Simulation summary

formula	symmetry	system	method	remark	result	lab value
Nb3VO8F4	Pmm2	on the lattice of TaNb3O8F4	evGW0@r2SCAN	-	calculated smallest direct gap 3.333 eV	-
Ge6Se5Te	C2/m	uniaxial [010] strain of +1%, laterally clamped	GW (G0W0 from r2SCAN)	doubtful: the gap is so narrow that the bands may be crossed or inverted	calculated smallest direct gap 0.093 eV	-
2H-molybdenum ditelluride	-	[11-20]–[0001] shear strain: +4.5%	r2SCAN+rVV10	-	calculated smallest direct gap 1.083 eV	unstrained MoTe2 (P63/mmc): smallest direct gap = 1.06 eV (spectroscopic ellipsometry)
M-fergusonite lutetium niobate	-	-	hybrid DFT (HSE06)	-	calculated smallest direct gap 5.420 eV; hole mass (harmonic mean over directions) 1.685 m_e	-
rhombohedral perovskite potassium niobate	-	-	B3PW91	-	calculated smallest direct gap 4.675 eV	-
C14H10In2Cl4O4	P-1	-	rVV10	doubtful: it relaxed to a cell whose proportions differ from the given one's by over 8%	calculated smallest direct gap 2.935 eV	-
C10H8I2N2Pt	C2/c	-	mBJ	-	calculated smallest direct gap 2.113 eV	-
ordered Sn0.125Si0.875	I-42m	-	HSE06@PBE	-	calculated smallest direct gap 1.159 eV	-
ScTeCl	-	nanosheet	GLLB-SC	-	calculated smallest direct gap 2.631 eV	-
KHgPS4	I-4	-	DFT-PBEsol	-	calculated smallest direct gap 2.555 eV	-
Ruddlesden–Popper Sr3Ti2O7	I4/mmm	-4.5% biaxial strain in the (110) plane, other dimensions held	DFT-PBEsol	-	calculated smallest direct gap 2.107 eV	-
Hf3ZrS7Se	P3m1	-	r2SCAN+D3(BJ)	-	calculated smallest direct gap 1.381 eV	-
Sb2Te3	R-3c	-1% uniaxial strain along [1-100]	hybrid DFT (HSE06)	-	calculated smallest direct gap 1.115 eV; energy relative to the unstrained cell -32.43 meV/atom; uniaxial stress, positive in tension 0.506 GPa	-
Sr10N4SeS3	P1	-	TM	-	calculated smallest direct gap 0.799 eV	-
LiTiRhGe	F-43m	-	DD-r2SCANH	-	calculated smallest direct gap 2.099 eV	-
CdHgZn2Te4	Cm	-	DFT-PBEsol	-	calculated smallest direct gap 0.354 eV	-
CsRb4CuSb2	R-3m	[0001]–[1-100] shear strain: +0.75%	hybrid DFT (HSE06)	-	calculated smallest direct gap 1.630 eV; energy relative to the unstrained cell -0.705 meV/atom; shear stress 0.010 GPa	-
Ga2Ti2O7	C2/m	-	DD-r2SCANH	-	calculated smallest direct gap 5.726 eV	-
Sr3PbTi2O9	P-3m1	on the lattice of Sr3PbSn2O9	SCAN	-	calculated smallest direct gap 2.213 eV	-
Pb7S5SeTe	R3m	-	hybrid DFT (HSE06)	-	calculated smallest direct gap 0.872 eV	-
PbZn3SeTe3	Amm2	-	B1WC	-	calculated smallest direct gap 1.922 eV	-
C2H2N2O	Pnma	at p = 2 GPa	rVV10	doubtful: it relaxed to a cell whose proportions differ from the given one's by over 8%	calculated smallest direct gap 3.598 eV	-
monoclinic Cu2SiS3	-	(001) plane strained biaxially by -1.5%	hybrid DFT (HSE06)	-	calculated smallest direct gap 2.487 eV; hole mass (harmonic mean over directions) 0.706 m_e; energy relative to the unstrained cell 4.087 meV/atom; mean in-plane stress, positive in tension -2.478 GPa	unstrained Cu2SiS3 (Cc): band gap = 2.56 eV (powder)
In3Ga3Al4P6Sb4	Cm	-	hybrid DFT (HSE06)	-	calculated smallest direct gap 0.260 eV	-